formula	symmetry	case	functional	remark	formation energy [eV/atom]	measured
MoCo₂	Cmcm, #63	-	PBEsol	-	-0.02	-
CrGaSe3	P21/m	-	r2SCAN+rVV10	-	-0.72	-
TaNbPt₂Si₂	Pmn2₁, #31	-	PBEsol	-	-0.82	-
Sc₃Ru₃Ge₂Si	P6̄2m, #189	-	PBEsol	-	-0.93	-
FePd₂Pt₂	Cm, #8	-	r2SCAN+rVV10	-	-0.17	-
Ti₃B₃N	Cmcm, #63	-	PET-MAD-S 1.6 (machine-learned potential)	-	-1.33	-
Hg₂Al₇InSb₈Te₂	Pm, #6	-	PBEsol	-	-0.11	-
CdHgSeTe	Pmc2₁, #26	-	MACE-MPA-0 (machine-learned potential)	-	-0.38	-
YCoGa	P6̄2m, #189	-	HSE06	doubtful: it includes the strain energy of another functional's geometry	-0.24	-
Sc₅Pd₄Zn	P4/mmm, #123	-	PET-OMat-S (machine-learned potential)	-	-0.80	-
Pb₅SSe₂Te₂	I4mm, #107	-	PBEsol	-	-0.44	-
Hf₃CSb	Cmcm, #63	-	rev-vdW-DF2	doubtful: it includes the strain energy of another functional's geometry	-0.75	-
NaBa₂O₆I	Fm3̄m, #225	-	WC	-	-1.88	-
Y₈ZnAl₂	C2/m, #12	-	SevenNet-l3i5 (machine-learned potential)	doubtful: it relaxed to a cell whose proportions differ from the given one's by over 8%	-0.22	-
vacancy-ordered double perovskite Cs₂TeCl₆	Fm3̄m, #225	-	r2SCAN	-	-1.52	-
RhIn₃	Pnma, #62	-	optPBE-vdW	-	-0.23	-
Co₂NiPtCu₆	Pm, #6	-	r2SCAN	-	0.02	-
Mn₃Pt₂Ni₅	Pmmm, #47	-	LDA	doubtful: it includes the strain energy of another functional's geometry	0.10	-
Zr₂Ga	P6₃/mmc, #194	-	r2SCAN+rVV10	-	-0.52	Zr2Ga (I4/mcm): formation enthalpy = -160 kJ/mol (give or take 0.022, by direct synthesis calorimetry)
ZrHgS₂	C2/c, #15	-	HSE06	doubtful: it includes the strain energy of another functional's geometry	-1.27	-
W₂SeTe₃	Pm, #6	sheet, 1 layer	r2SCAN+rVV10	doubtful: it includes the strain energy of another functional's geometry	-0.15	-
Zr3Ti3Sn2Pb	P-62m	-	HSE06	-	-0.42	-
LaPtGa2	Cmcm	-	r2SCAN+SOC	doubtful: it includes the strain energy of another functional's geometry	-1.01	-
MgTl2SiTe4	I-42m	-	PET-OMAD-S (machine-learned potential)	-	-0.36	-
CoAg	P3m1, #156	-	HSE06	doubtful: it includes the strain energy of another functional's geometry	0.11	-
rock-salt YS	-	-	LDA	-	-2.29	-
RbK₂Nb₃O₉	P3m1, #156	-	r2SCAN	-	-2.75	-
Ge2Mg2Se3Te	Cm	-	LDA	doubtful: it includes the strain energy of another functional's geometry	-0.64	-
BaPdAgZn	R3m, #160	-	HSE06	doubtful: it includes the strain energy of another functional's geometry	-0.46	-
BaLaAu₂Sn₂	P3̄m1, #164	-	r2SCAN+SOC	doubtful: it includes the strain energy of another functional's geometry	-0.88	-
TiNbC	R3m, #160	-	WC	doubtful: it includes the strain energy of another functional's geometry	-0.60	-
NbAu₂Ag	R3m, #160	-	PBEsol	-	-0.04	-